Computed values

GaAlAsSb (space group Pm), Sn dopant on an Al site (site 2 of 4), 12.5% Sn doping by GGA-PBEsol → lattice constant a 7.267 Å, lattice constant b 4.224 Å, lattice constant c 13.89 Å, mean distance from the doped site to its 4 nearest neighbours 2.751 Å, change in volume per atom 1.927 %
hexagonal perovskite CsMgCl3, neutral Cl vacancy defect, 30-atom supercell by GGA-PBE → net spin moment of the cell 1 μB, largest spin moment on one atom 0.062 μB
CdCl2-type CoCl2 by LAK → largest spin moment on one atom 2.666 μB [expt.: ordered moment 3.1 μB (rhombohedral, for Co, neutron diffraction)]
RuNiAl2 (space group P4/mmm), (110) surface, 4.2 Å film by GGA-PBE → work function 4.77 eV
Pb4Hf2TiSnO12 (space group I4mm) by LAK → electron effective mass 0.34 m_e
Ba3AlAs3 (space group Cmce), Sr dopant on a Ba site (7-fold site), 1 out of 12 by GGA-PBEsol → substitution energy 0.12 eV
NaSi2N3 (space group Cmc2_1), Cd dopant on a Na site, 16.7% Cd doping by PBEsol+D3(BJ) (remark: doubtful: the moment doesn't fit the electron count, so bands are partly filled on this k-mesh) → calculated widest gap near the Fermi level 2.491 eV, calculated gap between filled and empty levels 0.000 eV
Ta2O5 (space group C2/m), Sn dopant on a Ta site, 12.5% Sn doping by HSE06@PBE → calculated gap between filled and empty levels 2.968 eV, net spin moment of the cell 1 μB, largest spin moment on one atom 0.318 μB
GeSi2N4 (space group Imma), neutral Si vacancy (6-fold site), 28-atom cell by GGA-PBEsol → mean outward shift of the defect site's first shell of neighbours 0.184 Å, largest shift of a host atom 0.265 Å
Pt2Si (space group I4/mmm), (100) surface, 9.8 Å film by GGA-PBEsol → surface energy 1.84 J/m2
Ni2GeSi (space group P21) by PET-OMat-S (machine-learned potential) → shear modulus (Hill average) 32.59 GPa, Young's modulus (Hill average) 90.93 GPa
Mg6SbP2As (space group C2/m) by GGA-PBEsol → mean distance from P to its 6 nearest neighbours 2.597 Å, mean distance from Sb to its 6 nearest neighbours 2.851 Å
Ge5Si (space group Cm), neutral Ge-on-Si antisite, under +1.5% of biaxial strain in the (11-20) plane ({110} on the underlying cubic axes), 24-atom cell by GFN1-xTB (tight binding) → calculated gap between filled and empty levels 0.045 eV
CoFe (space group Cmmm), (010) surface plane, 11.9 Å thick film by GGA-PBE → magnetic moment 2.19 μB/atom
Cd2STe (space group P3m1), (11-20) surface, 8.6 Å film by HSE → electron affinity 3.58 eV
GaAlN2 (space group P3m1) by GGA-PBE → lattice constant a 3.171 Å, lattice constant c 5.143 Å, density 4.624 g/cm³, mean distance to the nearest neighbour 1.922 Å, shortest distance between two atoms 1.908 Å
MgSc2GeO6 (space group P2_1/c), (010) surface plane, 5.3 Å thick film by PET-OMAD-S (machine-learned potential) → surface energy 1.36 J/m2
Ge3Si5 (space group R3m), Sb dopant on a Si site (site 4 of 5), 1 out of 20 by GGA-PBE → lattice constant a 3.973 Å, lattice constant c 38.75 Å, mean distance from the doped site to its 4 nearest neighbours 2.601 Å, change in volume per atom 1.797 %
Ga4AlB3N4As4 (space group P3m1) by WC → calculated band gap 0.00 eV
B6N3As2P (space group P31m), (10-10) surface plane, 4.5 Å thick film by GGA-PBEsol (remark: doubtful: it includes the strain energy of another functional's geometry) → surface energy 0.06 J/m2
TiO2-II, vanadium dopant on a Ti site, 1 out of 8 by r²SCAN → net spin moment of the cell 1 μB, largest spin moment on one atom 0.964 μB
SnGe2N4 (space group P2_1/m), (010) surface plane, 4.8 Å thick film by GGA-PBE → electron affinity 5.81 eV
TiSiC2 (space group P3m1), Bi dopant on a Si site (site 4 of 4), 1 out of 12 by r²SCAN → lattice constant a 3.217 Å, lattice constant c 21.45 Å, mean distance from the doped site to its 4 nearest neighbours 2.270 Å, change in volume per atom 2.651 %
BaTe, (110) film, ~10 Å thick by LDA → electron affinity 2.79 eV
ScBiSb2Te6 (space group Pm) by PET-OMAD-S+D3(BJ) (machine-learned potential) → bulk modulus 44 GPa
ZnO (space group F-43m) by SevenNet-0 (machine-learned potential) → shear modulus (Hill average) 35.83 GPa, Young's modulus (Hill average) 98.41 GPa, elastic constant C11 150.9 GPa, elastic constant C12 118.7 GPa, elastic constant C44 60.71 GPa, Poisson's ratio (Hill average) 0.373 [expt.: ZnO (P63mc): Young's modulus 123.5 GPa (bulk reference value, conventional grain size); ZnO (wurtzite, P63mc): shear modulus 44 GPa (ceramic), Poisson's ratio 0.353 (single crystal, 298 K, Hill average from single-crystal constants, ultrasonic pulse)]
CdZnSSe (space group R3m) by HSE06@PBE → calculated band gap 1.39 eV [expt.: Cd0.5Zn0.5S0.5Se0.5 (wurtzite, P63mc): band gap 2.45 eV (film, 300 K, optical transmission)]
FeB-type TiSi, (100) surface plane, 6.5 Å thick film by BLYP → work function 2.54 eV
K4Ag2SbAs (space group Amm2) by GGA-PBE → density 3.559 g/cm³, mean distance to the nearest neighbour 3.050 Å, lattice constant a 6.273 Å, lattice constant b 10.38 Å, lattice constant c 8.147 Å, mean distance from As to its 2 nearest neighbours 2.564 Å
NiCu2 (space group Immm), (010) surface plane, 14.1 Å thick film by r²SCAN → work function 4.78 eV
KLiTe (space group P4/nmm), As dopant on a Te site, doped at 1 in 8, biaxially strained by -1% in the (001) plane by r²SCAN (remark: doubtful: it includes the strain energy of another functional's geometry) → substitution energy 2.70 eV
K2BiAsSnS6 (space group P3) by LDA → calculated band gap 1.29 eV